Calculated properties

## II-Ni4Nb2O9
r2SCAN+rVV10 results
formation energy: -2.03 eV per atom

## Co2Ga (Pnma)
r2SCAN results
shear modulus: 68 GPa
Young's modulus: 179 GPa

## η-Ti4Zn2N, (3 1 1) slab
r2SCAN results
surface energy: 2.11 J/m²

## ZnAlAsSe (R3m)
r2SCANh results
formation energy: -0.78 eV per atom

## AgMgVO4 (Pnma)
HSE06 results
net magnetic moment: 0.00 μB per atom

## Zr4SnC2 (Cmcm)
r2SCAN results
net magnetic moment: 0.00 μB per atom

## trirutile Cr2WO6
r2SCAN+rVV10 results
net magnetic moment: 0.00 μB per atom

## BaS2 (C2/c)
r2SCAN results
bulk modulus: 38 GPa

## La5Ge3N (I4/mcm), (1 1 2) slab
r2SCAN+rVV10 results
work function: 2.19 eV

## Ag2MgSiS4 (Pc)
an optimally tuned hybrid with spin-orbit coupling results
calculated band gap: 3.82 eV

## layered hexagonal MgMoN2
DD-r2SCANH with spin-orbit coupling results
calculated band gap: 1.23 eV

## Hf5NiSb3 (P63/mcm), (0001) surface, no spin
r2SCAN+rVV10 results
work function: 3.51 eV

## Ba4In2Te2Se5 (Pnma)
HSE06 results
calculated band gap: 2.39 eV

## NdCo9Ga4 (I4/mcm), (0 0 1) slab
RPBE results
adsorption energy of H by RPBE: -0.46 eV
adsorption energy of N by RPBE: -0.66 eV
adsorption energy of H less that of N by RPBE: 0.20 eV

## Y2CuGeBi (P63/mmc)
r2SCAN results
shear modulus: 48 GPa
Young's modulus: 120 GPa

## BaMg5Cu2 (Immm)
r2SCAN results
bulk modulus: 38 GPa

## Sc2GeTe4 (Fd-3m), vacant germanium site
a hydrogen-like model (on r2SCAN+rVV10's band mass) results
remark: a hydrogen-like estimate
defect's acceptor level by DD-RSH-CAM, above the valence-band top: 0.01 eV
defect's deepest level by DD-RSH-CAM, from the nearer band edge: 0.04 eV

## Ba3OSe2 (C2/c)
r2SCAN+U, at the ground state's structure results
estimated depth of Ce³⁺'s 5d level below the conduction band: 0.56 eV

## NaSn(HPO4)F (P21/c)
r2SCAN+rVV10 results
bulk modulus: 37 GPa

## AgCdInS3 (I-42d)
evGW0 results
calculated band gap: 1.80 eV

## Sr7ZnAl16Si16O64 (P1)
LDA results
formation energy: -3.27 eV per atom

## Bi4Te3Se3 (R3m), interstitial H
the study of a defect (r2SCAN+rVV10, against HSE06's band edges) results
defect's formation energy in mid-gap, under the growth that favours it: 1.15 eV

## AgCuGa2Te2Se2 (C2), (11-1) surface
r2SCAN+rVV10 results
surface energy: 0.50 J/m²

## Fe3CrV4O16 (C2), double counting: following, kelvin: 600
PBEsol+DMFT at 600 K, paramagnetic results
paramagnet's gap by DMFT: 2.0 eV
paramagnet's largest lasting local moment along one axis by DMFT: 4.66 μB
largest instantaneous local moment along one axis by DMFT: 4.69 μB

## BaSi2-type BaGe2, (0 0 1) slab
RPBE results
remark: on (001), C next to Ba, O to Ba and Ge
barrier to splitting gaseous CO2 in RPBE: 1.024 eV
barrier to splitting adsorbed CO2 in RPBE: 1.56 eV
transition-state energy for splitting CO2 in RPBE: 1.02 eV
energy of CO2's fragments side by side in RPBE: 0.49 eV

## SmHf2Rh3 (P4/mmm)
r2SCAN results
formation energy: -0.89 eV per atom

## Gd2Si4CN6 (P21/c)
PBEsol, at the ground state's structure results
estimated depth of Ce³⁺'s 5d level below the conduction band: 0.69 eV

## YNiSi2 (Cmcm), (0 0 1) slab, spin polarization neglected
r2SCAN results
surface energy: 1.47 J/m²

## orthorhombic perovskite LaCrO3, (1 2 1) slab
r2SCAN results
surface energy: 1.47 J/m²

## Rb2In3 (I4/mmm)
r2SCAN results
formation energy: -0.27 eV per atom

## chalcopyrite ZnSnP2 (I-42d), (1 1 0) slab
r2SCAN+rVV10 results
remark: about 0.4 eV less on a face of like energy
semilocal electron affinity: 4.08 eV
semilocal ionisation energy: 5.36 eV
measured: ZnSnP2 (I-42d): ionisation energy 5.2 eV; ZnSnP2 (chalcopyrite, I-42d): electron affinity 4.25 eV

## EuPd3O4 (Pm-3n)
r2SCAN results
formation energy: -1.40 eV per atom